In the lab, In2O3 (R-3c) shows a highest zone-centre phonon of 590 cm⁻¹ (the highest Raman-active mode, of Eg symmetry, at room temperature, by Raman scattering, on a powder). r2SCAN+D3(BJ) gives corundum-type In$_2$O$_3$ (remark: without LO-TO splitting) a highest Γ-point phonon frequency of 618 1/cm.
PET-OMAD-S (machine-learned potential) gives Hg4SnGeSe8 [C2] (+2.4% uniaxial strain along [010]) a strain energy of 1.454 meV/atom and a uniaxial normal stress (compression negative) of 0.695 GPa.
rev-vdW-DF2 predicts that InBN2 [P-6m2] has an average volume per atom of 15 Å³/atom.
PBEsol predicts that HfSiC$_2$ [P6$_3$mc, no. 186] (remark: without LO-TO splitting) has a highest Γ-point phonon frequency of 814 1/cm.
PET-OMat-S (machine-learned potential) predicts that PtCo5Al2 [R-3m] has a formation energy per atom of -0.2 eV per atom.
r2SCAN predicts that KBiZr2O6 [Pmm2] has a computed E$_g$ of 3.7 eV.
PBEsol gives Mn$_2$SnTiO$_6$ (manganese tin titanium oxide) [R3, no. 146] a computed E$_g$ of 0.6 eV.
PBEsol predicts that MgAg$_2$GeS$_4$ [I$\bar{4}$, no. 82] has an average volume per atom of 22 Å³/atom.
r2SCAN+SOC predicts that AlB$_3$N$_4$ [Imm2, no. 44] (at 3 GPa) has a computed E$_g$ of 2.9 eV.
Measurements on PbAs2S4 (Pnma) at ambient pressure find a volume of 23.16 Å³/atom (diffraction). PET-OMat-S (machine-learned potential) gives PbAs$_2$S$_4$ [Pnma, no. 62] (at 8 GPa) an average volume per atom of 20 Å³/atom.
PBEsol predicts that Sn2Cu [Fm-3m] has a B$_0$ of 73 GPa.
In experiments on unstrained BaO2 (C11, I4/mmm), a = 3.806, c = 6.841 Å. In experiments on unstrained BaO2 (tetragonal, I4/mmm), the density is 5.43 g/cm³. PBE predicts that CaC2-type BaO$_2$ (-1% isotropic strain within the (110) plane) has a unit-cell edge length a of 3.828 Å, a unit-cell edge length c of 6.854 Å, a mass per unit volume of 5.601 g/cm3, a mean NN distance of 1.891 Å, a minimum first-shell distance around Ba of 2.679 Å and a longest Ba bond length in the first coordination shell of 2.830 Å.
vdW-DF-C09 predicts that the La-Hf-Pt compound LaHfPt$_2$ [Amm2, no. 38] has an average volume per atom of 21 Å³/atom.
r2SCAN predicts that wurtzite SiGe [P6$_3$mc, no. 186] has an average volume per atom of 21 Å³/atom.
PBE+D3(BJ) gives WTaAs$_2$Cl$_2$ [P$\bar{6}$m2, no. 187] (at 4 GPa) a (V − V$_0$)/V$_0$ of -5.688 %.
WC gives cubic perovskite AlLaO$_3$ (strained +3.38% in shear between [001] and [110]) a frequency of the lowest Γ-point optical mode (negative values denote imaginary frequencies) of 151.6 1/cm.